bismuth oxyselenide (space group No. 139), under uniaxial strain of +1.5% in the [001] direction, other dimensions fixed by GGA-PBEsol → energy relative to the unstrained structure 1.627 meV/atom, uniaxial stress (tension positive) 1.807 GPa
Co$_{3}$PtSi$_{4}$ (space group No. 146) by optB88-vdW → DOS within ~0.2 eV of E$_{F}$ 0.423 states/eV per atom
CaNi3Si7 (space group R-3c) by GGA-PBE → largest on-site spin moment 0.000 Bohr magnetons
cubic perovskite barium metaplumbate by PET-OMat-S (machine-learned potential) → atomic volume 16.5 A^3/atom [experimental value: BaPbO3 (C2/m): volume 15.47 Å³/atom (diffraction)]
arsenic triselenide, free-standing 2D crystal, at the lattice parameters of As$_{2}$S$_{3}$ by rSCAN → theoretical minimum vertical band gap 1.675 eV
L12 Au$_{3}$Pt (space group No. 221), under uniaxial strain of +1% in the [111] direction, other dimensions fixed by r²SCAN → uniaxial stress (tension positive) 2.110 GPa
D022 NbPd$_{3}$ (space group No. 139) by MACE-MPA-0 (machine-learned potential) → atomic volume 15.7 A^3/atom [experimental value: volume 14.90 Å³/atom (diffraction)]
ordered Zr$_{0.5}$Hf$_{0.5}$O$_{2}$ (space group No. 115), at the lattice parameters of ZrTiO$_{4}$ by GW (G₀W₀@LDA) → theoretical band-gap energy 6.01 eV
ordered Ta$_{0.125}$Nb$_{0.875}$C (space group No. 10) by GGA-PBEsol → ΔH$_{f}$ -0.65 eV atom⁻¹
hexagonal germanium dioxide, pressure: 4.5 GPa by PET-OMat-S (machine-learned potential) → min. optical phonon freq. at Γ (imag. as negative) 117.1 cm⁻¹
ST12 carbon by GGA-PBE (remark: doubtful: it includes the strain energy of another functional's geometry) → energy relative to the R$\bar{3}$ phase 68.37 meV/atom
AuZn$_{3}$ (space group No. 221) by GGA-PBEsol (remark: doubtful) → DOS within ~0.2 eV of E$_{F}$ 0.230 states/eV per atom
B2 HfOs, +2% equibiaxial strain in (111), other strain components zero by rev-vdW-DF2 → min. optical phonon freq. at Γ (imag. as negative) 137.6 cm⁻¹
Co$_{3}$CrSi$_{4}$ (space group No. 146) by GGA-PBEsol → net spin moment 0.08 μ_B/atom
KO$_{6}$ScSn$_{2}$ (space group No. 38) by MACE-MPA-0+D3(BJ) (machine-learned potential) → ΔH$_{f}$ -2.19 eV atom⁻¹
V2SeS (space group P-6m2) by SCAN (remark: not the ground state) → net spin moment 1.28 μ_B/atom
InI3 (space group P21/c), +3% biaxial strain in the (001) plane by r2SCAN+D3(BJ) → unit-cell edge length a 10.16 Å, lattice constant b 6.305 Å, cell length c 11.87 Å, volumetric mass density 4.539 g/cm^3, mean nearest-neighbour (NN) spacing 2.719 Å, min. In–1NN distance 2.670 Å [experimental value: unstrained InI3 (monoclinic, P21/c): density 4.69 g/cm³ (298 K)]
AgAu$_{3}$O$_{2}$ (space group No. 166) by PBE+D3(BJ) → electron effective mass m* 0.80 m0
BaPbSn2O6 (space group Amm2), +0.8% biaxial strain in the (001) plane by GGA-PBE → unit-cell edge length a 8.380 Å, lattice constant b 5.926 Å, cell length c 5.889 Å, volumetric mass density 7.699 g/cm^3, mean nearest-neighbour (NN) spacing 2.192 Å, min. Pb–1NN distance 2.420 Å
CNNbZr (space group No. 160), +2% equibiaxial strain in (0001) by GGA-PBEsol → DOS within ~0.2 eV of E$_{F}$ 0.347 states/eV per atom, mean Fermi velocity ⟨v$_{F}$⟩ 6.591 10⁵ m/s, half-trace of the in-plane stress tensor (compression negative) 10.17 GPa
ordered Zr$_{0.5}$Ti$_{0.5}$O$_{2}$ (space group No. 65), applied [100]–[001] shear of +0.75% by HSE → theoretical minimum vertical band gap 3.798 eV [experimental value: unstrained Zr0.5Ti0.5O2 (alloy, Pbcn): band gap 3.65 eV (diffuse reflectance at room temperature)]
BInP$_{2}$ (space group No. 115) by GGA-PBEsol (remark: without LO-TO splitting) → ω$_{max}$(Γ) 637 cm⁻¹
Al$_{2}$Co$_{2}$CuPt (space group No. 115) by MACE-MPA-0 (machine-learned potential) → min. optical phonon freq. at Γ (imag. as negative) -46.53 cm⁻¹
marcasite-type ruthenium diantimonide (space group No. 58) by PET-OMAD-S (machine-learned potential) → B$_{0}$ 116 GPa
N$_{3}$NbTa$_{2}$ (space group No. 8), +2% equibiaxial strain in (001), other strain components zero by GGA-PBE → DOS within ~0.2 eV of E$_{F}$ 0.048 states/eV per atom, energy relative to the unstrained structure 20.91 meV/atom, half-trace of the in-plane stress tensor (compression negative) 14.45 GPa
WMo3Se8 (space group P-6m2), +1.5% biaxial strain in the (0001) plane, other dimensions held by GFN1-xTB (tight binding) (remark: doubtful: it relaxed to a cell whose proportions differ from the given one's by over 8%) → theoretical minimum vertical band gap 1.016 eV
AsGa$_{2}$N (space group No. 115) by PBE0 (remark: doubtful: the run may have ended in a false, metastable or unconverged electronic or spin state) → theoretical minimum vertical band gap 0.678 eV
AlSe$_{4}$V, free-standing 2D crystal, ε$_{biax}$ = +0.75% in plane by r²SCAN → work function Φ 5.64 eV
ordered Ga$_{0.75}$Al$_{0.25}$N (space group No. 156), uniaxial strain ε = -1.6% along [0001] by GGA-PBEsol → unit-cell edge length a 3.174 Å, cell length c 10.12 Å, volumetric mass density 5.497 g/cm^3, mean nearest-neighbour (NN) spacing 1.919 Å, min. Ga–1NN distance 1.933 Å, distance from gallium to the furthest atom in its first coordination sphere 1.945 Å
Ca$_{3}$I$_{8}$Sn (space group No. 156), +1% equibiaxial strain in (0001) by rev-vdW-DF2 → atomic volume 40.7 A^3/atom
CaInAs (space group P-62m) by revPBE (remark: doubtful: it includes the strain energy of another functional's geometry) → ΔH$_{f}$ -0.55 eV atom⁻¹
AgAu2 (space group Immm) by GGA-PBEsol → distance from gold to the furthest atom in its first coordination sphere 2.886 Å